At the r2SCAN level, tetragonal Ni₂CoSi₆ [I4/mmm] shows a calculated electronic band gap of 0.0 eV.
In experiments on BN (hexagonal, P63/mmc), the band gap is 6.4 eV (approximate). According to GW (G0W0 from PBE), w-BN [P6₃mc] has a calculated electronic band gap of 6.8 eV.
Experiment gives unstrained TiO2 (rutile, P42/mnm) a band gap of 3.0 eV. According to B3LYP, tetragonal TiO₂ [P4₂/mnm] (at the lattice parameters of SnO₂) has a calculated electronic band gap of 3.2 eV.
At the HSE06@PBE level, a nanosheet of Sn₃PbO₄ shows a calculated electronic band gap of 3.4 eV.
At the HSEsol level, tetragonal GaScP₂O₈ [P-4] ((001) in-plane biaxial strain of +1%) shows a calculated electronic band gap of 6.8 eV.
At the r2SCAN+rVV10 level, rhombohedral ordered Ge₂.₅Si₀.₅N₄ [R-3m] ((0001) in-plane biaxial strain of +1%) shows a calculated electronic band gap of 2.6 eV.
As measured, In0.5Ga0.5N (alloy, wurtzite, P63mc) has a band gap of 1.75 eV (film, 295 K, optical absorption). At the PBE+D3 level, trigonal ordered In₀.₅Ga₀.₅N [P3m1] ([11-20] axis strained uniaxially by -1%) shows a calculated electronic band gap of 0.2 eV.
At the LDA level, monoclinic Hf₂WNbO₈ [Cm] shows a calculated electronic band gap of 0.0 eV.
At the rev-vdW-DF2 level, rhombohedral ordered SnS₀.₅Se₀.₅ [R-3m] shows a calculated electronic band gap of 0.0 eV.
At the PBE0@PBE level, rhombohedral InYN₂ [R-3m] shows a calculated electronic band gap of 3.4 eV.
According to HSE06@PBE, antifluorite Rb₂S has a calculated electronic band gap of 2.9 eV.
According to LDA, tetragonal Mo₂CuCo [P4/mmm] has a calculated electronic band gap of 0.0 eV.
According to GW (G0W0 from PBE), rhombohedral ordered Ge₀.₂₅Si₀.₇₅ [R3m] ((0001) in-plane biaxial strain of +1.5%) has a calculated electronic band gap of 0.9 eV.
At the HSE06@PBE level, Al2PAs [R3m] (-3% uniaxial strain along [0001]) shows a calculated electronic band gap of 1.9 eV.
According to HSE06, orthorhombic TiPbO₄ [Cmmm] ((001) in-plane biaxial strain of +1.2%) has a calculated electronic band gap of 2.3 eV.
According to PBE, TaIr3 [Pm-3m] (on the lattice of CrIr3) has a calculated electronic band gap of 0.0 eV.
At the r2SCAN+D4 level, trigonal AlGa₂In₃AsN₅ [P3m1] (pressure: 4 GPa) shows a calculated electronic band gap of 0.0 eV.
According to GFN1-xTB (tight binding), rhombohedral ordered WSe₀.₂₅S₁.₇₅ [R3m] ((0001) in-plane biaxial strain of +1%) has a calculated electronic band gap of 1.6 eV.
According to HSE06@PBE, AlInO3 [R3c] (-0.8% biaxial strain in the (0001) plane) has a calculated electronic band gap of 4.1 eV.
According to optB88-vdW, Pb2Si6C7Ge [P3m1] (on the lattice of Sn2Si6C7Ge) has a calculated electronic band gap of 0.0 eV.
At the LDA level, orthorhombic Hg₃Sb [Pmmm] shows a calculated electronic band gap of 0.0 eV.
According to LAK, Li2ZnTiH8 [P-1] (at 15 GPa) has a calculated electronic band gap of 0.0 eV.
At the PW91 level, L10 FePd [P4/mmm] shows a calculated electronic band gap of 0.0 eV.
According to HSE06@PBE, Ta2NbAsO10 [Amm2] (+3% biaxial strain in the (001) plane) has a calculated electronic band gap of 4.4 eV.
At the HSE06+D3(BJ) level, K3BiO3 [P213] shows a calculated electronic band gap of 4.5 eV.
According to PBE, monoclinic WTa₃C₄ [C2/m] has a calculated electronic band gap of 0.0 eV.
At the HSE06@PBE level, WMo3S8 [Pmm2] shows a calculated electronic band gap of 1.4 eV.
At the PBE+D3(BJ) level, tetragonal SnCuO₂ [P4mm] ([100] axis strained uniaxially by -1%) shows a calculated electronic band gap of 0.0 eV.
According to PBEsol, tetragonal Zr₂SnBaO₆ [P4/mmm] (pressure: 4 GPa) has a calculated electronic band gap of 3.1 eV.
Measurements on unstrained SiZrO4 (I41/amd) find a band gap of 7.1 eV (estimate from synchrotron-excited luminescence spectra). According to GLLB-SC, SiZrO4 [I-4m2] (-3.6% biaxial strain in the (001) plane, other dimensions held) has a calculated electronic band gap of 6.0 eV.
In experiments on unstrained SiC (6H, P63mc), the band gap is 2.9 eV (300 K, indirect). According to HSE06@PBE, 6H-SiC [P63mc] (+1.5% biaxial strain in the (0001) plane) has a calculated electronic band gap of 2.9 eV.
At the LDA level, monoclinic CoPt₃Si₄ [Pm] shows a calculated electronic band gap of 0.0 eV.